| Formula | Space group | System | Theory | Remark | Result | experiment |
|---|---|---|---|---|---|---|
| Mo3S2Se4 | P3m1 | - | GFN1-xTB (tight binding) | doubtful: it relaxed to a cell whose proportions differ from the given one's by over 8% | average volume per atom 20 Å^3/atom | - |
| Al3SiCP2N | P1, No. 1 | - | WC | doubtful: it includes the strain energy of another functional's geometry | enthalpy of formation -0.4 eV atom⁻¹ | - |
| Hf3PdCoAgAl3 | P-6 | - | r2SCAN | - | volumetric mass density 9.749 g/cm³; average nearest-neighbor distance 2.618 angstrom; length of lattice vector a 7.211 angstrom; c 3.365 angstrom; average nearest-neighbor distance at the 6-coordinate Ag site 2.597 angstrom | - |
| Pt4Co2Fe3Mn | Pmm2, No. 25 | - | PBEsol | doubtful | enthalpy of formation -0.1 eV atom⁻¹ | - |
| C3H5NO2 | P-1, No. 2 | - | r²SCAN+D3(BJ) | - | calculated Eg 5.9 eV | - |
| Sn2Ag2Ca3As4 | P-3m1, No. 164 | - | vdW-DF3-opt2 | - | calculated Eg 0.0 eV | - |
| 4Hc-tantalum diselenide | P63mc, No. 186 | under biaxial strain of -0.5% in the (0001) plane | LDA | - | calculated Eg 0.0 eV | unstrained TaSe2 (P63/mmc): band gap = 0 eV (a metal, no gap) |
| TiV3Cr8 | P-4m2 | - | PBEsol | - | enthalpy of formation 0.0 eV atom⁻¹ | - |